Calculated properties

| formula | symmetry | system | method | remark | volume [Å³/atom] | experiment |
|---|---|---|---|---|---|---|
| ordered ZnS0.5Se0.5 | I2_12_12_1, orthorhombic | - | PBEsol | - | 21 | - |
| YSc4N5 | R-3m | +1.6% biaxial strain in the (10-10) plane | PET-MAD-S 1.6 (machine-learned potential) | - | 12 | - |
| Au2Sc2O3Se3 | C2, monoclinic | -1% uniaxial strain along [100] | PBEsol | - | 18 | - |
| Fe3NiB2 | Fmm2 | - | PET-OMat-S (machine-learned potential) | - | 9 | - |
| Hf2Si2PI | P4mm, tetragonal | - | PBEsol | - | 19 | - |
| Ag2Nb3S6Te | Amm2 | +1.5% biaxial strain in the (001) plane | PBEsol | - | 19 | - |
| In2O | Pn-3m | - | SevenNet-l3i5 (machine-learned potential) | - | 24 | - |
| PtGe (platinum germanide) | F-43m, cubic | - | PBEsol | doubtful | 21 | PtGe (Pnma): volume = 16.08 Å³/atom (diffraction) |
| MgAl | R-3m | - | PET-OMat-S (machine-learned potential) | - | 19 | - |
| Al4TeSe2S | P3m1 | - | PBE+D3(BJ) | - | 25 | - |
| KCoF3 (potassium cobalt fluoride) | P4/mmm, tetragonal | - | MACE-MPA-0 (machine-learned potential) | - | 14 | KCoF3 (Pm-3m): volume = 13.49 Å³/atom (diffraction) |
| Pt3Pd intermetallic | Cmmm, orthorhombic | +0.5% uniaxial strain along [100] | CHGNet 0.3.0 (machine-learned potential) | - | 16 | - |
| NiBr2 (nickel bromide) | P4_2/mnm, tetragonal | - | rev-vdW-DF2 | doubtful | 22 | NiBr2 (R-3m): volume = 24.21 Å³/atom (diffraction) |
| SnTe (tin telluride) | P6_3/mmc, hexagonal | started as NiAs type | PBEsol | - | 32 | SnTe (Fm-3m): volume = 31.45 Å³/atom (diffraction) |
| RuNi3Si8 (ruthenium nickel silicide) | C2/m, monoclinic | - | PBE | - | 14 | - |
| BaTiO3 (barium titanium oxide) | Pm, monoclinic | +0.5% biaxial strain in the (001) plane | rigid-ion Morse (force field) | doubtful | 13 | unstrained BaTiO3 (R3m): volume = 12.84 Å³/atom (diffraction) |